Task: estimate the PBEsol result for GeSiO<sub>4</sub> (P2<sub>1</sub>2<sub>1</sub>2, No. 18) (+1.2% biaxial strain parallel to (100)).
Answer: lattice constant a 4.160 Å, lattice constant b 4.701 Å, lattice constant c 5.267 Å, density 5.311 g/cm³, mean distance to the nearest neighbour 1.816 Å and shortest distance from O to its first shell of neighbours 1.789 Å

Task: estimate the PBE result for SrCo<sub>4</sub>Zn<sub>2</sub> (I4/mcm, No. 140).
Answer: lattice constant a 7.760 Å and lattice constant c 7.331 Å

Q: What does PBEsol give for W<sub>2</sub>RhCo<sub>5</sub> (Amm2, No. 38) (+3% biaxial strain parallel to (100))?
A: The lattice constant a is 4.014 Å, the lattice constant b is 5.314 Å, the lattice constant c is 9.095 Å, the density is 13.10 g/cm³, the mean distance to the nearest neighbour is 2.501 Å and the shortest distance from W to its first shell of neighbours is 2.514 Å.

Task: estimate the PBEsol result for PdNiSi<sub>2</sub> (P2<sub>1</sub>/m, No. 11).
Answer: lattice constant a 5.352 Å, lattice constant b 3.389 Å, lattice constant c 5.837 Å, density 6.941 g/cm³, mean distance to the nearest neighbour 2.327 Å and β of the conventional cell 90.44 °

Q: What does r2SCAN give for orthorhombic zinc tin nitride (Pna2<sub>1</sub>, No. 33)?
A: The lattice constant a is 5.854 Å, the lattice constant b is 6.738 Å, the lattice constant c is 5.480 Å, the density is 6.518 g/cm³ and the mean distance to the nearest neighbour is 2.051 Å.
In the lab, ZnSnN2 (Pna21) shows a = 5.954 Å (film, synchrotron XRD, on the paper's own axes).

Task: estimate the PBE+U result for MgGd6Si2S14 (P3).
Answer: lattice constant a 10.04 Å and lattice constant c 5.673 Å

Task: estimate the LDA result for MgZnGe<sub>2</sub>O<sub>6</sub> (R3, No. 146).
Answer: lattice constant a 4.926 Å, lattice constant c 13.65 Å, density 5.747 g/cm³ and mean distance to the nearest neighbour 1.890 Å

Task: estimate the rev-vdW-DF2 result for Ge<sub>4</sub>SSe<sub>3</sub> (Pm, No. 6) (+3.6% biaxial strain parallel to (001)).
Answer: lattice constant a 9.040 Å, lattice constant b 3.978 Å, lattice constant c 10.73 Å, density 4.816 g/cm³, mean distance to the nearest neighbour 2.544 Å and shortest distance from Se to its first shell of neighbours 2.571 Å

Q: What does PBEsol give for Pd2TeSe3 (P21) (+0.5% uniaxial strain along [001])?
A: The lattice constant a is 6.246 Å, the lattice constant b is 6.239 Å, the lattice constant c is 6.297 Å, the density is 7.816 g/cm³, the mean distance to the nearest neighbour is 2.565 Å and the shortest distance from Se to its first shell of neighbours is 2.546 Å.

Q: What does PBEsol give for LaYAl<sub>2</sub>O<sub>6</sub> (Imm2, No. 44) (ε_[001] = -1.5%, uniaxial)?
A: The lattice constant a is 5.295 Å, the lattice constant b is 7.509 Å, the lattice constant c is 5.231 Å, the density is 6.032 g/cm³, the mean distance to the nearest neighbour is 1.971 Å and the shortest distance from Al to its first shell of neighbours is 1.882 Å.

Q: What does PBE give for Bi2RuFeO6 (R3) (-4.5% biaxial strain in the (0001) plane)?
A: The lattice constant a is 5.410 Å, the lattice constant c is 14.86 Å, the density is 8.874 g/cm³, the mean distance to the nearest neighbour is 2.060 Å, the shortest distance from Fe to its first shell of neighbours is 1.953 Å and the longest distance from Fe to its first shell of neighbours is 2.161 Å.

Q: What does PBE+D3(BJ) give for Fe<sub>4</sub>S<sub>3</sub>Te (P4mm, No. 99)?
A: The lattice constant a is 3.615 Å, the lattice constant c is 10.17 Å, the density is 5.585 g/cm³, the mean distance to the nearest neighbour is 2.192 Å, the shortest distance from Te to its first shell of neighbours is 2.470 Å and the longest distance from Te to its first shell of neighbours is 2.470 Å.

Q: What does PBE give for SrCa<sub>2</sub>F<sub>6</sub> (I4/mmm, No. 139) (+1% biaxial strain parallel to (001))?
A: The lattice constant a is 4.013 Å, the lattice constant c is 16.86 Å, the density is 3.447 g/cm³, the mean distance to the nearest neighbour is 2.433 Å, the shortest distance from F to its first shell of neighbours is 2.422 Å and the longest distance from F to its first shell of neighbours is 2.989 Å.

Q: What does LDA give for ZrW<sub>2</sub>TiSi<sub>4</sub> (Pmm2, No. 25)?
A: The lattice constant a is 2.974 Å, the lattice constant b is 7.957 Å, the lattice constant c is 5.128 Å, the density is 8.471 g/cm³, the mean distance to the nearest neighbour is 2.572 Å and the shortest distance from Zr to its first shell of neighbours is 2.719 Å.

Q: What does PBE+U give for Sr<sub>3</sub>FeNiO<sub>6</sub> (R-3c, No. 167)?
A: The lattice constant a is 9.698 Å and the lattice constant c is 10.82 Å.

Q: What does PBE give for NbTi<sub>2</sub>Mo<sub>3</sub>N<sub>6</sub> (P3m1, No. 156)?
A: The lattice constant a is 2.999 Å, the lattice constant c is 15.48 Å, the density is 7.716 g/cm³, the mean distance to the nearest neighbour is 2.137 Å, the shortest distance from Ti to its first shell of neighbours is 2.077 Å and the longest distance from Ti to its first shell of neighbours is 2.124 Å.